First-principles data

- CuInAl (space group Fmmm), (110) surface, 8.8 Å film: DFT (PBE) electron work function 3.7 eV
- orthorhombic Ti3NbN4 (space group #65), point defect C_N (next to 1 Nb and 5 Ti), 12.5% C: vdW-DF-cx electronic DOS in a window of about ±0.4 eV centered on the Fermi energy 0.395 states/eV per atom
- tetragonal InGa4N5 (space group #82), point defect Se_N (next to 4 Ga), 1 in 15: SevenNet-l3i5+D3(BJ) (machine-learned potential) substitution energy 1.4 eV
- quartz (SiO2) (space group #154), (0001) surface plane, 7.3 Å film: r2SCAN meta-GGA surface energy γ 2.6 J m-2; vs measured: SiO2 (quartz, P3121): mean surface energy = 0.78 J/m² (powder)
- trigonal WSiC2 (space group #156), point defect B_C (next to 3 Si and 1 W), 1 in 16: AM05 electronic DOS in a window of about ±0.4 eV centered on the Fermi energy 0.342 states/eV per atom
- (11-20) rhombohedral NaBiS2 surface (space group #166), 8.0 Å film: HSE06@PBE theoretical minimum vertical band gap 2.671 eV; vs measured: NaBiS2 (alloy, Fm-3m): band gap = 1.4 eV (nanostructure, optical absorption)
- (001) γ-TiCu surface (space group #129), 17.5 Å film: DFT (PBEsol) electron work function 4.3 eV
- (010) orthorhombic B3SbAs2 surface (space group #44), 5.2 Å film: r2SCAN meta-GGA electron work function 5.2 eV